With rev-vdW-DF2, we obtain for a neutral W-on-Se antisite (W_Se) (site 4 of 4) in ordered W₀.₂₅Mo₀.₇₅Se₂ [Pmm2] (24-atom supercell) (remark: doubtful: the moment doesn't fit the electron count, so bands are partly filled on this k-mesh) a net spin magnetisation per cell of 1.849 μ_B and a maximum site-projected spin moment of 0.943 μ_B.
As measured, undoped PbS0.5Se0.5 (alloy, Fm-3m) has a band gap of 0.33 eV (300 K). Calculations on a neutral Se-on-S antisite (Se_S) in ordered PbS₀.₅Se₀.₅ [P3m1] (36-atom supercell) with PBEsol yield a theoretical max. energy gap near EF of 1.016 eV and a theoretical occupied-unoccupied gap of 1.016 eV.
Calculations on a (11-20)-oriented ordered Ga₀.₆Al₀.₄Sb surface [R3m] (6.6 Å thick film) with PBE yield a mean nearest-neighbor separation of 2.689 angstrom, a film thickness (nucleus to nucleus) of 4.931 angstrom and a minimum interatomic distance of 2.675 angstrom.
Calculations on a neutral Pd-on-Na antisite (Pd_Na) in Na₂PdC₂ [P-3m1] (30-atom supercell, -2% in-plane biaxial strain, (0001)-oriented in the ordered crystal's frame) with optB86b-vdW yield a maximum site-projected spin moment of 0.307 μ_B.